Calculated properties

At the DFT (PBE) level, TaVC2 (P-6m2) shows an average volume per atom of 12.1 Å³/atom. According to PET-OMAD-S (machine-learned potential), hexagonal lanthanum oxide (P3̄m1, trigonal) (pressure: 6 GPa) (remark: doubtful: it relaxed to a cell whose proportions differ from the given one's by over 8%) has an average volume per atom of 15.1 Å³/atom. In experiments on La2O3 (Ia-3) at ambient pressure, the volume is 18.62 Å³/atom (diffraction). According to r2SCAN meta-GGA, osmium dioxide (P4₂/mnm, tetragonal) (biaxially strained by +3% in the (001) plane) has an average volume per atom of 11.0 Å³/atom. In experiments on unstrained OsO2 (P42/mnm), the volume is 10.75 Å³/atom (diffraction). At the DFT (PBEsol) level, TiSiC2 (P-4m2) shows an average volume per atom of 11.7 Å³/atom. At the CHGNet 0.3.0 (machine-learned potential) level, fcc La (Fm-3m) (+1% biaxial strain in the (001) plane) shows an average volume per atom of 37.3 Å³/atom. Measurements on unstrained La (Fm-3m) find a volume of 37.03 Å³/atom (diffraction). At the DFT (PBEsol) level, altaite (lead telluride) shows an average volume per atom of 33.4 Å³/atom. As measured, it has a volume of 33.36 Å³/atom (120 K, diffraction). At the DFT-LDA level, rock-salt zirconium nitride (Fm3̄m, cubic) shows an average volume per atom of 11.5 Å³/atom. In experiments on it, the volume is 11.99 Å³/atom (diffraction). At the r2SCAN meta-GGA level, gallium arsenide (pressure: 4 GPa) shows an average volume per atom of 21.7 Å³/atom. As measured, GaAs (F-43m) at ambient pressure has a volume of 22.59 Å³/atom (diffraction). According to DFT-LDA, H1 I1 K2 (P4/mmm, tetragonal) has an average volume per atom of 34.3 Å³/atom. At the DFT (PBEsol) level, KTcS4 (I41/a) shows an average volume per atom of 27.3 Å³/atom. At the PET-OMAD-S (machine-learned potential) level, Heusler YPd2Pb (Fm-3m) shows an average volume per atom of 19.5 Å³/atom. In experiments on it, the volume is 19.46 Å³/atom (diffraction). According to r2SCAN meta-GGA, fluorite-type PtGa₂ has an average volume per atom of 17.4 Å³/atom. In the lab, it shows a volume of 17.21 Å³/atom (diffraction). According to r2SCAN meta-GGA, Au1 Li3 O1 (Pm3̄m, cubic) has an average volume per atom of 12.0 Å³/atom. According to PET-OMAD-S (machine-learned potential), Ag1 Sb2 Y1 (P4/nmm, tetragonal) has an average volume per atom of 23.4 Å³/atom. According to DFT (PBE), sodium telluride (Fm3̄m, cubic) has an average volume per atom of 32.7 Å³/atom. Experimentally, Na2Te (Fm-3m) has a volume of 32.42 Å³/atom (diffraction). According to PET-OMAD-S (machine-learned potential), Mg4 Se1 Te3 (Cm, monoclinic) has an average volume per atom of 31.4 Å³/atom. At the DFT (PBEsol) level, B2 N1 P1 (P4̄m2, tetragonal) (uniaxial strain ε = +3% along [001]) shows an average volume per atom of 8.8 Å³/atom. According to r2SCAN meta-GGA, CoGe (Pm-3m) has an average volume per atom of 12.2 Å³/atom. At the PET-MAD-S 1.6 (machine-learned potential) level, gallium antimonide (biaxially strained by +2% in the (110) plane) shows an average volume per atom of 29.8 Å³/atom. At the PET-OMAD-S (machine-learned potential) level, F1 H3 Na4 (Pm3̄m, cubic) shows an average volume per atom of 13.4 Å³/atom. At the PET-OMAD-S (machine-learned potential) level, pyrite-type MgSe₂ shows an average volume per atom of 22.1 Å³/atom. At the DFT (PBEsol) level, layered α-lithium aluminate (uniaxial strain ε = -3% along [0001]) shows an average volume per atom of 7.9 Å³/atom. When unstrained LiAlO2 (P41212) is measured, the volume is 10.43 Å³/atom (345 K, diffraction). According to r2SCAN meta-GGA, Ag3 In1 (P3̄m1, trigonal) has an average volume per atom of 18.9 Å³/atom. Experiment gives Ag3 In1 (Pm-3m) a volume of 17.79 Å³/atom (diffraction). According to SevenNet-0 (machine-learned potential), Be1 S2 Zn1 (P3m1, trigonal) (uniaxial strain ε = +1% along [0001]) has an average volume per atom of 17.5 Å³/atom.